- As$_{2}$Ga$_{2}$In$_{5}$P$_{5}$ (R3m), at a pressure of 2 GPa: HSE lattice constant a 4.089 Å, lattice constant c 70.34 Å, density 4.980 g/cm³, mean distance to the nearest neighbour 2.466 Å, shortest distance from P to its first shell of neighbours 2.346 Å, longest distance from P to its first shell of neighbours 2.539 Å
- intermetallic Sc$_{2}$Ru$_{3}$Ni (R-3m): r²SCAN lattice constant a 5.084 Å, lattice constant c 12.43 Å, density 8.087 g/cm³, mean distance to the nearest neighbour 2.682 Å
- intermetallic WZnAl$_{2}$ (I-4m2), at a pressure of 15 GPa: r²SCAN lattice constant a 3.609 Å, lattice constant c 8.226 Å, density 9.399 g/cm³, mean distance to the nearest neighbour 2.552 Å, shortest distance from Zn to its first shell of neighbours 2.552 Å, longest distance from Zn to its first shell of neighbours 2.736 Å
- AgGeNS (C2/c): GGA-PBEsol (remark: doubtful) lattice constant a 8.904 Å
- lanthanum aluminum germanide (LaAlGe) (I4$_{1}$md): GGA-PBEsol lattice constant a 4.310 Å, lattice constant c 14.73 Å, density 5.789 g/cm³, mean distance to the nearest neighbour 2.725 Å; vs lab value: a = 4.339, c = 14.821 Å (tetragonal, ordered alpha-ThSi2 derivative, single crystal, 300 K, powder XRD)
- cesium rubidium magnesium bromide CsRb$_{2}$MgBr$_{5}$ (Immm), (100)-plane biaxial strain: +1.5%: r²SCAN lattice constant a 5.241 Å, lattice constant b 8.061 Å, lattice constant c 16.26 Å, density 3.518 g/cm³, mean distance to the nearest neighbour 2.989 Å, shortest distance from Cs to its first shell of neighbours 3.897 Å
- ordered Mg$_{0.5}$Cd$_{0.5}$O (R-3m), (0001)-plane biaxial strain: +1%: r²SCAN lattice constant a 3.172 Å, lattice constant c 15.65 Å, density 6.166 g/cm³, mean distance to the nearest neighbour 2.203 Å, shortest distance from O to its first shell of neighbours 2.154 Å, longest distance from O to its first shell of neighbours 2.350 Å
- intermetallic V$_{3}$PdCu (I4mm): r²SCAN lattice constant a 3.017 Å, lattice constant c 14.48 Å, density 8.133 g/cm³, mean distance to the nearest neighbour 2.563 Å
- ordered Sn$_{0.2}$Ge$_{0.8}$ (R3m): r²SCAN lattice constant a 4.148 Å, lattice constant c 50.83 Å, density 5.384 g/cm³, mean distance to the nearest neighbour 2.505 Å
- Ag3Al (P-6m2): r²SCAN lattice constant a 2.923 Å, lattice constant c 9.065 Å, density 8.678 g/cm³, mean distance to the nearest neighbour 2.783 Å; vs lab value: Ag3Al (Mn type (cP20), P4332): density 8.7 g/cm³
- BrCdCl$_{2}$K (P4/mmm): HSE lattice constant a 5.206 Å, lattice constant c 5.540 Å, density 3.344 g/cm³, mean distance to the nearest neighbour 2.852 Å, mean distance from K to its 12 nearest neighbours 3.761 Å
- Zn2SnSiN4 (I-4), +2% biaxial strain in the (001) plane: r²SCAN lattice constant a 4.681 Å, lattice constant c 8.727 Å, density 5.795 g/cm³, mean distance to the nearest neighbour 1.876 Å, shortest distance from Si to its first shell of neighbours 1.762 Å, longest distance from Si to its first shell of neighbours 1.762 Å
- zirconium scandium gallium nitride Zr$_{6}$ScGa$_{2}$N$_{3}$ (C2/m): r²SCAN lattice constant a 5.614 Å, lattice constant b 9.684 Å, lattice constant c 7.592 Å, density 6.402 g/cm³, mean distance to the nearest neighbour 2.429 Å, β of the conventional cell 103.5 °
- Ba2CdWO6 (I4/m), at 6 GPa: r²SCAN lattice constant a 5.813 Å, lattice constant c 8.302 Å, density 7.896 g/cm³, mean distance to the nearest neighbour 2.112 Å
- germanium disulfide (GeS$_{2}$) (P4$_{2}$/nmc): r2SCAN+D3(BJ) lattice constant a 3.472 Å, lattice constant c 10.99 Å, density 3.429 g/cm³, mean distance to the nearest neighbour 2.233 Å, shortest distance from S to its first shell of neighbours 2.233 Å, longest distance from S to its first shell of neighbours 2.233 Å; vs lab value: a = 3.469, c = 10.975 Å (powder, Rietveld refinement); GeS2 (orthorhombic, Fdd2): density 3.01 g/cm³
- potassium rubidium silver oxide KRbAg$_{2}$O$_{4}$ (Amm2), at a pressure of 5 GPa: r²SCAN lattice constant a 5.912 Å, lattice constant b 3.560 Å, lattice constant c 12.49 Å, density 5.105 g/cm³, mean distance to the nearest neighbour 2.147 Å, shortest distance from O to its first shell of neighbours 1.980 Å
- Hf2S3Se (Pm): HSE06+D3 lattice constant a 6.119 Å, lattice constant b 3.646 Å, lattice constant c 6.309 Å, density 6.278 g/cm³, mean distance to the nearest neighbour 2.551 Å, β of the conventional cell 90.13 °
- scandium indium gallium nitride Sc$_{2}$InGaN$_{4}$ (P3m1), [0001] axis strained uniaxially by +1.6%: r²SCAN lattice constant a 3.446 Å, lattice constant c 10.94 Å, density 4.877 g/cm³, mean distance to the nearest neighbour 2.058 Å, shortest distance from In to its first shell of neighbours 2.134 Å, longest distance from In to its first shell of neighbours 2.213 Å
- GaInPSb (P3m1): HSE lattice constant a 4.243 Å, lattice constant c 6.985 Å, density 5.142 g/cm³, mean distance to the nearest neighbour 2.493 Å, shortest distance from In to its first shell of neighbours 2.585 Å, longest distance from In to its first shell of neighbours 2.831 Å
- intermetallic CaLaPdZn$_{2}$ (Imm2), (100)-plane biaxial strain: -1.2%: r²SCAN lattice constant a 4.783 Å, lattice constant b 4.952 Å, lattice constant c 9.329 Å, density 6.255 g/cm³, mean distance to the nearest neighbour 2.740 Å, shortest distance from La to its first shell of neighbours 3.005 Å
- magnesium yttrium hafnium oxide MgY$_{2}$HfO$_{6}$ (R3): HSE lattice constant a 5.538 Å, lattice constant c 14.36 Å, density 6.224 g/cm³, mean distance to the nearest neighbour 2.094 Å, mean distance from Y to its 6 nearest neighbours 2.289 Å
- Zr3NiN (Cmcm): r²SCAN lattice constant a 3.310 Å, lattice constant b 11.10 Å, lattice constant c 8.795 Å, density 7.123 g/cm³, mean distance to the nearest neighbour 2.355 Å
- delafossite CuO$_{2}$Y (R-3m): r²SCAN lattice constant a 3.531 Å, lattice constant c 17.06 Å, density 4.990 g/cm³, mean distance to the nearest neighbour 1.933 Å, shortest distance from Cu to its first shell of neighbours 1.817 Å, longest distance from Cu to its first shell of neighbours 1.817 Å; vs lab value: a = 3.533, c = 17.136 Å (delafossite)
- As$_{2}$Ga$_{5}$PSb$_{2}$ (R3m): r²SCAN lattice constant a 4.112 Å, lattice constant c 50.44 Å, density 5.212 g/cm³, mean distance to the nearest neighbour 2.465 Å
- AlInN2 (P-4m2): r²SCAN lattice constant a 3.292 Å, lattice constant c 4.719 Å, density 5.514 g/cm³, mean distance to the nearest neighbour 1.975 Å, shortest distance from N to its first shell of neighbours 1.920 Å, longest distance from N to its first shell of neighbours 2.143 Å
- AgSn5 (Cmmm): GGA-PBEsol lattice constant a 4.916 Å, lattice constant b 14.74 Å, lattice constant c 4.099 Å, density 7.845 g/cm³, mean distance to the nearest neighbour 3.108 Å
- intermetallic CaZnSn (P6$_{3}$mc): r²SCAN lattice constant a 4.645 Å, lattice constant c 7.577 Å, density 5.259 g/cm³, mean distance to the nearest neighbour 2.859 Å, shortest distance from Sn to its first shell of neighbours 2.770 Å, longest distance from Sn to its first shell of neighbours 3.419 Å; vs lab value: a = 4.621, c = 7.643 Å
- Rb2CdZn2O4 (C2/m): HSE lattice constant a 14.03 Å, lattice constant b 3.401 Å, lattice constant c 6.445 Å, density 5.398 g/cm³, mean distance to the nearest neighbour 2.217 Å, β of the conventional cell 107.0 °
- LaAuAl3 (I4mm): r²SCAN lattice constant a 4.374 Å, lattice constant c 10.90 Å, density 6.640 g/cm³, mean distance to the nearest neighbour 2.676 Å; vs lab value: a = 4.366 Å (295 K)
- CSi$_{2}$Sn (Fmm2), (010)-plane biaxial strain: -3%: r²SCAN lattice constant a 3.567 Å, lattice constant b 9.121 Å, lattice constant c 8.797 Å, density 4.337 g/cm³, mean distance to the nearest neighbour 1.973 Å, shortest distance from Sn to its first shell of neighbours 2.171 Å
- indium gallium nitride InGa$_{2}$N$_{3}$ (Imm2), (100)-plane biaxial strain: +2%: GGA-PBEsol lattice constant a 3.239 Å, lattice constant b 10.08 Å, lattice constant c 4.762 Å, density 6.330 g/cm³, mean distance to the nearest neighbour 2.002 Å, shortest distance from In to its first shell of neighbours 2.142 Å
- Ga3Al3TeSe2S3 (P31m), +1% biaxial strain in the (0001) plane: r2SCAN+D3(BJ) lattice constant a 6.513 Å, lattice constant c 8.022 Å, density 3.785 g/cm³, mean distance to the nearest neighbour 2.416 Å, shortest distance from Al to its first shell of neighbours 2.358 Å, longest distance from Al to its first shell of neighbours 2.469 Å